{"compound": "rock-salt ScN", "space_group": "Fm-3m", "experiment": "volume = 10.94 Å³/atom (diffraction)", "method": "PBEsol", "V/N [Å³ per atom]": 11}
{"compound": "Ta2NbW2C5", "space_group": "C2/m", "system": "+1.5% uniaxial strain along [001]", "method": "PET-OMAD-S (machine-learned potential)", "V/N [Å³ per atom]": 11}
{"compound": "cubic PdYGe", "space_group": "F-43m", "method": "PET-MAD-S 1.6 (machine-learned potential)", "V/N [Å³ per atom]": 22}
{"compound": "monoclinic ordered Hf₀.₅Zr₀.₅O₂", "space_group": "C2/m", "method": "PBEsol", "V/N [Å³ per atom]": 14}
{"compound": "orthorhombic Sn₂ZrBa₃O₉", "space_group": "Cmmm", "system": "-2.25% equibiaxial strain in (001)", "method": "rigid-ion Morse (force field)", "V/N [Å³ per atom]": 14}
{"compound": "tetragonal Al₂Ag₂Li", "space_group": "P4/nmm", "method": "PET-OMAD-S (machine-learned potential)", "V/N [Å³ per atom]": 18}
{"compound": "gray selenium (Se)", "experiment": "volume = 27.26 Å³/atom (diffraction)", "method": "optB88-vdW", "V/N [Å³ per atom]": 27}
{"compound": "Cd3S2Se", "space_group": "P3m1", "method": "PET-OMAD-S (machine-learned potential)", "V/N [Å³ per atom]": 26}
{"compound": "tetragonal HfGeO₄", "space_group": "P-4m2", "experiment": "HfGeO4 (I41/a): volume = 10.34 Å³/atom (diffraction)", "method": "PBE", "V/N [Å³ per atom]": 11}
{"compound": "hexagonal FeMn", "space_group": "P-6m2", "method": "MEAM (force field)", "V/N [Å³ per atom]": 12}
{"compound": "orthorhombic Sn₂PbBaO₆", "space_group": "Pmm2", "system": "at 16 GPa", "method": "PBE+D3(BJ)", "V/N [Å³ per atom]": 13}
{"compound": "GaAl2As3", "space_group": "Imm2", "system": "+3% biaxial strain in the (001) plane", "method": "PET-MAD-S 1.6 (machine-learned potential)", "V/N [Å³ per atom]": 24}
{"compound": "orthorhombic Ti₂N₂O", "space_group": "Cmc2₁", "method": "SevenNet-l3i5 (machine-learned potential)", "V/N [Å³ per atom]": 17}
{"compound": "monoclinic NbTaCN", "space_group": "Cm", "system": "at 6 GPa", "method": "PBE", "V/N [Å³ per atom]": 11}
{"compound": "B1 MgS", "experiment": "volume = 17.61 Å³/atom (diffraction)", "method": "PET-OMat-S (machine-learned potential)", "V/N [Å³ per atom]": 18}
{"compound": "orthorhombic Pd₂Pt₂Co₃Mn", "space_group": "Pmmm", "method": "PBEsol", "V/N [Å³ per atom]": 13}